Calculated properties

formula; space group; case; experimental value; method; remark; calculated band gap [eV]
YHCl2; No. 194; -; -; PBEsol0; -; 5.86
AlPS2TeSe; No. 1; superlattice, 1/1 stacking; -; MS2; -; 1.56
Zn6SnO8; Fm-3m; -; -; PBEsol; -; 1.03
wurtzite-derived Zn2PN3; -; -; band gap = 3.7 eV (powder, diffuse reflectance); DD-RSH-CAM; -; 4.92
Na2CaHfTe4; No. 10; (001) plane strained biaxially by -1.6%; -; rev-vdW-DF2; doubtful: the gap is so narrow that the bands may be crossed or inverted; 0.08
BaAs3; No. 12; -; -; r2SCAN+SOC; -; 0.00
YAlO3 perovskite; -; (001) plane strained biaxially by -0.8%; -; HISS; -; 8.22
RhAsSe; No. 31; -; -; r2SCAN; -; 0.00
normal spinel MgAl2O4; -; uniaxial strain ∥ [110]: -1%; -; HISS; -; 8.38
NbN; I41md; +2.4% biaxial strain in the (001) plane; unstrained NbN (δ, cubic, Fm-3m): band gap = 0 eV (a metal, no gap); LDA; -; 0.40
Zn2Si2P2SbAs; P1; -; -; r2SCAN; -; 1.11
RbSnH; No. 11; -; -; PBEsol; -; 0.51
BaSe2; No. 140; -; -; TASK; -; 1.71
Ba2LaPt3Sn3; No. 155; -; -; rev-vdW-DF2; -; 0.00
Ca4MgSe5; No. 166; -; -; r2SCAN; -; 2.55
Cs3Bi3Te2SSe3; No. 8; -; -; HISS; -; 1.84
NbWCN; No. 38; -; -; PBEsol+DMFT; -; 0.00
YScIn2N4; P4/mmm; +3.6% biaxial strain in the (001) plane; -; optB86b-vdW; -; 0.00
MgCd7O8; No. 156; -; -; HSE06; -; 1.47
GeSn3S7Se; P3m1; -; -; r2SCAN+rVV10; -; 0.37
alpha-ZnP2; -; uniaxial strain ∥ [001]: -0.75%; unstrained ZnP2 (P41212): band gap = 2.14 eV (300 K, indirect absorption edge); r2SCAN; -; 1.61
HfNb2Ru3N6; No. 149; -; -; PBEsol+SOC; -; 0.00
BaSiN2; I-42d; -; BaSiN2 (Cmce): optical gap = 4.1 eV (roughly, at an unstated temperature); HSE06; -; 3.30
YZrB4; P6/mmm; -; -; OFR2; -; 0.00